crystal, symmetry, case, theory, remark, result, measured
trigonal Ni₅Al₃, P3m1, ferromagnetic configuration, HSE06, doubtful: it includes the strain energy of another functional's geometry, ΔH_f -0.17 eV/atom, -
trigonal ZnHgSSe, P3m1, "under biaxial strain of -4.5% in the (101̄0) plane, other dimensions fixed", HSE06, -, theoretical band gap 1.43 eV, -
trigonal InGa₅P₂Sb₄, P3m1, -, MACE-MPA-0 (machine-learned potential), -, arithmetic mean of the Voigt and Reuss shear moduli 24.69 GPa; isotropic Young's modulus in the Voigt–Reuss–Hill (VRH) scheme 64.10 GPa; C11 83.66 GPa; C12 36.73 GPa; C13 31.98 GPa; C33 109.2 GPa, -
Cu2ZnSnS4, Pmn21, -, PET-OMat-S+D3(BJ) (machine-learned potential), -, ΔH_f -0.52 eV/atom, "Cu2ZnSnS4 (I-4): formation enthalpy -468 kJ/mol (at 298 K, by reaction calorimetry from simple sulphides)"
triclinic C₁₆H₂₂N₂O₄S, P1, under 4 GPa, HSE06+D3(BJ), -, theoretical band gap 1.86 eV, -
monoclinic I₂Br, C2, -, evGW0@r2SCAN, "doubtful: the step to a band edge, which was taken from another method's bands, may not hold here", theoretical smallest direct gap 3.069 eV, -
Mg8SeTe7, Pmm2, +3% uniaxial strain along [010], r2SCAN0, -, theoretical band gap 3.91 eV, -
hexagonal RbKNaP, P6₃mc, -, PET-MAD-S 1.6 (machine-learned potential), -, arithmetic mean of the Voigt and Reuss shear moduli 10.22 GPa; isotropic Young's modulus in the Voigt–Reuss–Hill (VRH) scheme 25.25 GPa; C11 35.30 GPa; C12 11.22 GPa; C13 9.90 GPa; C33 18.14 GPa, -
rhombohedral Mg₂Zn₃SSe₄, R3m, +1.5% biaxial strain parallel to (101̄0), PET-MAD-S 1.6 (machine-learned potential), -, volume per atom 23.9 Å³ per atom, -
tetragonal Ti₄TaAl₅, P4/mmm, -, SCAN+rVV10, -, theoretical band gap 0.00 eV, -
cubic NiGe, P2₁3, -, BEEF-vdW, -, density of states N(E) averaged over approximately E_F ± 0.2 eV 0.459 states/eV per atom, -
trigonal PdAu₂InBi, P3m1, -, PBEsol, -, volume per atom 23.8 Å³ per atom, -
monoclinic Zn₃HgSe₄, Cm, -, SCAN0, -, theoretical smallest direct gap 2.334 eV, -
tetragonal CoRu₂Ni₂, I4mm, -, PET-OMat-S (machine-learned potential), -, volume per atom 12.0 Å³ per atom, -
cubic FeAl, Pm3̄m, uniaxial strain ε = +1% along [110], MS0, "doubtful: the cells may be in different spin or electronic states, so their differences needn't come from the stated change", volume per atom 11.6 Å³ per atom, unstrained FeAl (Pm-3m): volume 12.32 Å³/atom (diffraction)
tetragonal Mg₂TiPb, P4/mmm, -, r2SCAN, -, Debye characteristic temperature from elastic data 325.9 K, -